Calculations on orthorhombic NaBF4 with r2SCAN+rVV10 yield a unit-cell parameter a of 6.705 angstrom, a unit-cell edge length b of 6.014 angstrom and a unit-cell parameter c of 6.709 angstrom. Experimentally, NaBF4 (Cmcm) has a = 6.837, b = 6.262, c = 6.792 Å (diffraction, on the paper's own axes).
Calculations on tetragonal YPO4 with rVV10 yield a unit-cell parameter a of 6.944 angstrom and a unit-cell parameter c of 6.101 angstrom. When it is measured, a = 6.885, c = 5.982 Å.